First-principles data

Al8 Ga4 La2 Pd1 Pt1 (I4/mmm) by r2SCAN -> unit-cell parameter a 6.064 Å, cell length c 16.42 Å, volumetric mass density 5.908 g/cm^3, ⟨d_NN⟩ 2.611 Å
Cd3 Pb3 S2 Se4 (P3m1) by HSE06 -> calculated energy band gap 1.78 eV
Ba2 O6 Sb1 Ta1 (C2/m) by BLYP -> calculated min. direct gap 1.889 eV
Heusler-type Mn3Si, -1% axial strain in the [111] direction by PBEsol (remark: doubtful) -> orbital magnetic moment of the most magnetic element 0.011 μ_B, strain-induced change in total energy 1.353 meV per atom, uniaxial stress (tension positive) -3.730 GPa
Ga2 Ir2 Mg1 (P4/mbm), pressurized to 3 GPa by WC -> density of states within about 0.2 eV of the Fermi energy 0.246 states/eV per atom
Cd3 Se1 Te5 Zn3 (P2/m), pressurized to 1.5 GPa by r2SCAN -> unit-cell parameter a 7.123 Å, unit-cell parameter b 4.102 Å, cell length c 10.11 Å, volumetric mass density 7.034 g/cm^3, ⟨d_NN⟩ 2.788 Å, shortest Zn–X distance (X in the first shell) 2.699 Å
Ca3 Nb2 O8 (R-3m) by TASK -> calculated energy band gap 5.95 eV
Co1 Pt1 Rh1 Ta1 (Pmmm), uniaxial [001] strain of +1%, laterally clamped by PBEsol -> calculated energy band gap 0.00 eV
C1 Hf1 Nb1 Sn1 (P-3m1) by r2SCAN -> calculated energy band gap 0.00 eV
Nb7Ru (Im-3m) by HSE06 -> calculated energy band gap 0.00 eV
Al1 Ge1 O6 Ta1 (P42nm) by HSE06 -> calculated min. direct gap 3.706 eV
Ag3 Al2 Nb1 Ni2 (P3m1) by PET-OMat-S (machine-learned potential) -> shear modulus (VRH average) 23.78 GPa, E_Hill 66.99 GPa, single-crystal elastic constant C11 157.8 GPa, single-crystal elastic constant C12 129.0 GPa, single-crystal elastic constant C13 80.06 GPa, single-crystal elastic constant C33 204.7 GPa
Zr2RuGe2 (P4/mbm) by PET-OMat-S (machine-learned potential) -> lowest optical-branch frequency at the BZ center (negative for an imaginary mode) 86.49 cm-1
Ag1 Mg1 Rb1 Te2 (I-4m2) by PBEsol+D3(BJ) -> single-crystal elastic constant C33 51.13 GPa, single-crystal elastic constant C44 12.13 GPa, Poisson's ratio (Voigt–Reuss–Hill average) 0.286, speed of sound (longitudinal, polycrystalline) 3.024 km/s, transverse wave speed c_T in a polycrystalline solid 1.654 km/s, θ_D from elastic constants 178.8 K
As6 Ga1 Sc5 (P4/mmm) by AM05 -> density of states within about 0.4 eV of the Fermi energy 0.252 states/eV per atom
Te (Pm-3m), pressurized to 1.5 GPa by PBEsol -> unit-cell parameter a 3.125 Å, volumetric mass density 6.945 g/cm^3, ⟨d_NN⟩ 3.125 Å, shortest Te–X distance (X in the first shell) 3.125 Å, longest Te–neighbour distance in the first coordination sphere 3.125 Å, ΔV/V -2.380 %; vs measured: Te (rhombic (as listed), metallic) at ambient pressure: density 6.25 g/cm³
Cd2Zn3STe4 (R3m) by r2SCAN -> enthalpy of formation -0.56 eV per atom
Be1 Hg2 Te4 Zn1 (R3m) by HSE06 -> volumetric mass density 6.739 g/cm^3, ⟨d_NN⟩ 2.626 Å, unit-cell parameter a 4.400 Å, cell length c 43.47 Å, mean Be-site bond distance (CN = 4) 2.575 Å
YPd2Zn3 (P6/mmm) by HSE12s+SOC -> density of states within about 0.2 eV of the Fermi energy 0.496 states/eV per atom
Fe1 Ge2 Mn1 (P4/mmm), (100)-plane biaxial strain: -0.75% by N12 -> mean atomic volume 11.7 A^3/atom
Ba1 I1 Se1 (Immm), in the BaSeBr lattice by HLE16 -> calculated min. direct gap 2.373 eV
Ba1 C2 O6 Zn1 (R-3m) by HISS -> calculated energy band gap 6.19 eV
B1 O3 Y1 (R-3c) by PBEsol -> single-crystal elastic constant C13 107.4 GPa, single-crystal elastic constant C33 160.7 GPa, single-crystal elastic constant C44 60.85 GPa, median optical transition energy 10.14 eV, Poisson's ratio (Voigt–Reuss–Hill average) 0.327, speed of sound (longitudinal, polycrystalline) 7.290 km/s
SrY2S4 (P2/m) by WC -> enthalpy of formation -2.33 eV per atom
C10H10O4Te2 (P-1) by r2SCAN+D4+SOC -> directionally averaged hole effective mass (harmonic mean) 1.273 m₀
Gd2 O3 (P63/mmc) by LC-ωPBE -> K_0 139 GPa; vs measured: Gd2 O3 (C-type cubic, Ia-3): bulk modulus 118 GPa (Birch-Murnaghan fit with B0' = 13.9, high-pressure XRD)
Cu14 Mo1 V1 (Imm2) by PBEsol -> enthalpy of formation 0.18 eV per atom
α-alane (AlH3), pressurized to 15 GPa by PBEsol -> static dielectric constant ε_0 14.2
Sb5 Ti1 Y4 (I4/m) by MACE-MPA-0 (machine-learned potential) -> K_0 61 GPa
Ba2UP2O10 (C2/m) by r2SCAN -> calculated energy band gap 2.52 eV
C10H10Cl2HgN6O2 (P-1), pressurized to 4.5 GPa by PET-OMAD-S+D3(BJ) (machine-learned potential) -> mean atomic volume 8.9 A^3/atom; vs measured: C10H10Cl2HgN6O2 (P-1) at ambient pressure: volume 11.54 Å³/atom (298 K, diffraction)
C5 Si4 Ta1 (P3m1) by PET-MAD-S 1.6 (machine-learned potential) -> enthalpy of formation -0.21 eV per atom